Simulation summary

| formula | space group | case | method | remark | result | experiment |
|---|---|---|---|---|---|---|
| Nb2Ta2Co6AgIr | R3m | 2 + 2 superlattice | MACE-MPA-0 (machine-learned potential) | - | ΔH_f -0.07 eV/atom | - |
| Pd2AlCu | Pmma | 2/2 superlattice | SevenNet-0 (machine-learned potential) | - | atomic volume 14.0 Å3/atom | - |
| chalcopyrite ZnSnAs2 | - | - | mBEEF | doubtful: it includes the strain energy of another functional's geometry | ΔH_f -0.23 eV/atom | formation enthalpy = -58.6 kJ/mol |
| Co2AgAl | P4/mmm | - | PBEsol+SOC | - | net magnetization 0.51 μ_B/atom | - |
| CaLaTeSe | P4/mmm | 1 + 1 superlattice | PET-OMAD-S (machine-learned potential) | - | modulus of rigidity (Hill average) 25.35 GPa; VRH-averaged elastic modulus E 66.28 GPa; elastic tensor component C11 92.01 GPa; elastic tensor component C12 63.13 GPa; elastic tensor component C13 16.60 GPa; elastic tensor component C33 139.4 GPa | - |
| TaNbMn2Ni4 | P4/mmm | 1 + 1 superlattice | rSCAN | - | net magnetization 0.70 μ_B/atom | - |
| CeAuSbBi | Pmm2 | - | DFT (PBEsol) | - | crystal density 11.19 g/cm^3; mean NN distance 3.049 angstrom; lattice constant a 4.504 angstrom; cell length b 4.508 angstrom; c lattice constant 9.760 angstrom; average distance from Ce to its 12 nearest neighbors 3.291 angstrom | - |
| Ta2Ti2WRu3 | P4/mmm | 4/4 superlattice | OFR2 | - | density of states N(E) averaged over approximately E_F ± 0.4 eV 0.642 states/eV per atom | - |
| NbSeSH | R3m | 1/1 superlattice | rVV10 | - | ΔH_f -0.83 eV/atom | - |
| wolframite-type MgWO4 | - | - | DFT (r2SCAN) | - | atomic volume 10.9 Å3/atom | volume = 10.98 Å³/atom (diffraction) |
| MgCdGe2P4 | R3m | 2/2 superlattice | DFT (r2SCAN) | - | atomic volume 22.8 Å3/atom | - |
| LaYIr2AlGa2 | Cm | 1/1 superlattice | DFT (r2SCAN) | - | average nearest-neighbor distance for lanthanum atoms 2.897 angstrom; average nearest-neighbor distance for yttrium atoms 3.002 angstrom | - |
| YRhIn2 | Cmcm | - | DFT (PBEsol) | - | density of states N(E) averaged over approximately E_F ± 0.4 eV 0.547 states/eV per atom | - |
| IrCoSi | P4/nmm | - | DFT (PBEsol) | - | density of states N(E) averaged over approximately E_F ± 0.4 eV 1.132 states/eV per atom | - |
| ordered Al0.5Ga0.5Te | P4/mmm | 3/3 superlattice | SevenNet-0 (machine-learned potential) | - | ΔH_f -0.21 eV/atom | - |
| SrAuZn | Pnma | - | DFT (r2SCAN) | - | density of states N(E) averaged over approximately E_F ± 0.4 eV 0.551 states/eV per atom | - |
| Ni6CuAu | P2/c | 2 + 2 superlattice | DFT (PBEsol) | - | atomic volume 11.4 Å3/atom | - |
| FrCsPtH2 | I4mm | 1 + 1 superlattice | PET-MAD-S 1.6+D3(BJ) (machine-learned potential) | - | modulus of rigidity (Hill average) 3.88 GPa; VRH-averaged elastic modulus E 10.74 GPa; ω_max(Γ) of the simulation cell 2021 1/cm; Hill-averaged Poisson ratio 0.385 | - |
| Sc3Ru2Co | P4/mmm | - | PBEsol+SOC | - | calculated band-gap energy 0.00 eV | - |
| Sc4SbAsS2 | R-3m | 1/1 superlattice | hybrid DFT (HSE06) | - | atomic volume 20.0 Å3/atom | - |
| Ca6Mg2CN | P4/mmm | 2/2 superlattice | DFT (r2SCAN) | - | density of states N(E) averaged over approximately E_F ± 0.4 eV 0.773 states/eV per atom | - |
| rock-salt PbSe | Fm-3m | - | DFT (PBEsol) | - | calculated band-gap energy 0.17 eV | band gap = 0.27 eV (cubic, 300 K) |
| MgHfZr | P21/m | 2/2 superlattice | MS-B86bl | doubtful: it includes the strain energy of another functional's geometry | ΔH_f 0.04 eV/atom | - |
| CuC2N3 | Cmcm | - | EV93 | - | electron band mass 0.48 mₑ | - |